{"compound": "Ga2ZnSiP4", "space_group": "I-42m", "method": "r²SCAN", "remark": "without LO-TO splitting", "top optical phonon [cm-1]": 473}
{"compound": "AgNa2Sb", "space_group": "Cmcm", "method": "r²SCAN", "lattice constant a [Å]": 9.230, "lattice constant b [Å]": 7.911, "lattice constant c [Å]": 5.752, "density [g/cm³]": 4.359, "mean distance to the nearest neighbour [Å]": 2.944, "observed": "a = 9.29 Å (on the paper's own axes)"}